Simulation summary

Formula  Space group  System  Functional  Remark  V/N [Å3/atom]  observed
Y$_{3}$Co$_{2}$Ni$_{7}$  R$\bar{3}$m  -  DFT (PBE)  -  14.4  -
HfZrMo$_{2}$N$_{4}$  Pmm2  +1% isotropic strain within the (001) plane  DFT (PBEsol)  -  10.8  -
V$_{6}$AsN$_{2}$  P312  -  DFT-LDA  -  11.8  -
MoWN$_{2}$  P$\bar{3}$m1  ε_[0001] = -3.6%, uniaxial  DFT (PBE)  -  10.0  -
K$_{2}$BiSbTe$_{4}$  C2/m  -  PET-MAD-S 1.6 (machine-learned potential)  -  36.7  -
ZrNbCN  R3m  -  PET-OMat-S (machine-learned potential)  -  11.9  -
InGa5N6  Cm  -  PET-MAD-S 1.6 (machine-learned potential)  -  12.0  -
MnCoPdNi  Pmm2  -  DFT (r2SCAN)  -  12.9  -
TaZrW$_{2}$  P2/m  -  DFT (PBEsol)  -  17.2  -
ZnO (zinc monoxide)  -  ε_[11$\bar{2}$0] = +1.5%, uniaxial  Tersoff (force field)  -  11.8  unstrained ZnO (P63mc): volume 11.80 Å³/atom (diffraction)
ε-Ag3Sn  Pmmn  +1.5% biaxial strain in the (010) plane  DFT (PBE)  -  19.6  unstrained Ag3Sn (Pmmn): volume 18.49 Å³/atom (diffraction)
Sc2Ge2Se5  P-3m1  -  rev-vdW-DF2  -  23.5  -
Ba$_{2}$Hf$_{2}$Se$_{3}$Te$_{3}$  P$\bar{6}$m2  P = 3 GPa  SevenNet-l3i5 (machine-learned potential)  -  30.1  -
TiSiC2  P3m1  +1% uniaxial strain along [0001]  DFT (PBEsol)  -  11.5  -
InGa$_{3}$Se$_{2}$S$_{2}$  P3m1  ε_[11$\bar{2}$0] = +2%, uniaxial  PET-OMAD-S+D3(BJ) (machine-learned potential)  -  22.8  -
GaAs  P63/mmc  -  GFN1-xTB (tight binding)  -  19.8  GaAs (F-43m): volume 22.59 Å³/atom (diffraction)
PtAu4  Immm  -  EAM (force field)  -  16.6  -
NiAs-type PtBi  P63/mmc  -  DFT (PBE)  -  23.7  volume 22.13 Å³/atom (diffraction)
Ga$_{2}$PAs  P3m1  -  DFT (PBEsol)  -  21.3  -
GeSi$_{3}$O$_{8}$  Cmmm  -  DFT (PBE)  -  8.4  -
Ca$_{2}$NiMoO$_{6}$  Fm$\bar{3}$m  -  PBE+U  -  12.0  -
PtCo$_{3}$Ge$_{2}$Si$_{2}$  Pm  P = 6 GPa  DFT-LDA  -  12.4  -
InGaAlSb$_{3}$  Imm2  ε_[001] = +0.5%, uniaxial  DFT (PBEsol)  -  30.7  -
WS$_{3}$ (tungsten(VI) sulfide)  Cmcm  -  PET-OMAD-S (machine-learned potential)  -  25.3  -
HfZrNi$_{6}$  P$\bar{6}$m2  -1% isotropic strain within the (10$\bar{1}$0) plane  PET-OMat-S (machine-learned potential)  -  12.8  -
TaNbP4  Cm  +3.6% uniaxial strain along [100]  WC  -  16.1  -
AuCdPb8  C222  -  PET-OMat-S (machine-learned potential)  -  30.9  -
α-SnO  P4/nmm  +3.6% biaxial strain in the (001) plane  PBE+D3(BJ)  -  18.3  unstrained SnO (P4/nmm): volume 17.48 Å³/atom (diffraction)
Pb$_{6}$OTe$_{5}$  C2/m  +2.4% isotropic strain within the (001) plane  GFN1-xTB (tight binding)  doubtful: it relaxed to a cell whose proportions differ from the given one's by over 8%  27.4  -
Si$_{4}$GeC$_{3}$  Cm  -  MACE-MPA-0 (machine-learned potential)  -  12.9  -
VReS4  P-6m2  -  PBE+D3(BJ)  -  16.2  -
LiF$_{2}$H  R$\bar{3}$m  -2% isotropic strain within the (0001) plane  SCAN  -  7.8  -